Calculated properties

| Crystal | Symmetry | Case | Theory | Remark | Cell volume per atom [Å3/atom] | lab value |
|---|---|---|---|---|---|---|
| SrPdSi3 | #107 | - | r²SCAN | - | 18.6 | - |
| Cd2SnGeP4 | #82 | - | r2SCAN+rVV10 | - | 23.7 | - |
| Ag3Pt4Zn | I4/mmm | - | GGA-PBEsol | - | 15.3 | - |
| CaAlAs | #139 | - | GGA-PBEsol | - | 20.9 | - |
| Zr2S | #194 | uniaxial strain ∥ [0001]: +1.5% | OFR2 | - | 20.2 | - |
| BaZn2P2 | #164 | - | rev-vdW-DF2 | - | 22.5 | BaZn2P2 (I4/mmm): volume = 21.37 Å³/atom (diffraction) |
| In3Al2P2Bi3 | #160 | - | GGA-PBEsol | - | 30.2 | - |
| Sr2FeAgO6 | #148 | - | HSE | - | 12.1 | - |
| Ti2V2Au | #139 | - | GGA-PBEsol | - | 14.9 | - |
| MnS | #119 | - | r²SCAN | - | 21.3 | MnS (F-43m): volume = 21.95 Å³/atom (diffraction) |
| IrAuSn4 | #123 | - | LDA | - | 22.7 | - |
| AgZnSbO4 | #82 | - | GGA-PBEsol | - | 16.5 | - |
| GaAl2N3 | P63mc | - | PET-OMat-S (machine-learned potential) | - | 11.0 | - |
| wurtzite CdO | - | uniaxial strain ∥ [1-100]: -1% | MACE-MPA-0 (machine-learned potential) | - | 17.0 | unstrained CdO (Fm-3m): volume = 12.94 Å³/atom (diffraction) |
| TiGaB | #187 | under biaxial strain of +1% in the (0001) plane | r²SCAN | - | 12.3 | - |
| Ru2IrNi2Al5 | #99 | uniaxial strain ∥ [100]: +1.5% | r²SCAN | - | 12.8 | - |
| AsCu3 | #221 | under an applied pressure of 3 GPa | rMS-RPBEl | - | 12.5 | AsCu3 (P-3c1) at ambient pressure: volume = 13.48 Å³/atom (diffraction) |
| WSi3O8 | #71 | - | HSE | - | 8.6 | - |
| Cu3Ni | #139 | - | r2SCAN-L | - | 11.4 | - |
| TaCoGe | #129 | - | GGA-PBEsol | - | 13.8 | - |
| SnS2 | #166 | under biaxial strain of -1.6% in the (0001) plane | r2SCAN+D3(BJ) | - | 22.5 | - |
| PbSi4C | #44 | uniaxial strain ∥ [010]: -2.4% | mBEEF | - | 18.8 | - |
| SiO2 | I-4 | - | rigid-ion Morse (force field) | doubtful | 16.0 | SiO2 (P3221): volume = 12.56 Å³/atom (298 K, diffraction) |
| CaZnOTe | #186 | - | r²SCAN | - | 21.4 | - |
| Ca2NiPtN | #123 | - | r²SCAN | - | 17.3 | - |
| Bi4SeTe5 | #166 | uniaxial strain ∥ [1-100]: +0.8% | r2SCAN+rVV10 | - | 34.0 | - |
| Be3HgTe4 | P-43m | - | HSE | - | 25.3 | - |
| FeCu2Sn4 | #139 | - | r2SCAN+rVV10 | - | 18.4 | - |
| Zr2Pt2GaSb | #122 | uniaxial strain ∥ [110]: +1.6% | GGA-PBEsol | - | 20.5 | - |
| WAu2Ag | P4/mmm | - | HSE | - | 16.8 | - |
| α-Si3N4 | P31c | +3% biaxial strain in the (11-20) plane | PET-OMat-S (machine-learned potential) | - | 11.1 | unstrained Si3N4 (P31c): volume = 10.49 Å³/atom (diffraction) |
| ZrAgGa | #187 | - | GGA-PBEsol | - | 17.8 | - |